Benchmark for MgAgAs-type TmAuSn

### Volume
| source | value | notes |
|---|---|---|
| r2SCAN meta-GGA | 24.17 Å³/atom | calculated |
| GGA-PBEsol | 24.68 Å³/atom | calculated |
| MACE-MPA-0 (machine-learned potential) | 24.74 Å³/atom | calculated |
| expt. | 23.86 Å³/atom | diffraction |

### Lattice constant a
| source | value | notes |
|---|---|---|
| GGA-PBEsol | 6.666 Å | calculated |
| expt. | 6.591 Å | diffraction |
| expt. | 6.599 Å | powder X-ray diffraction |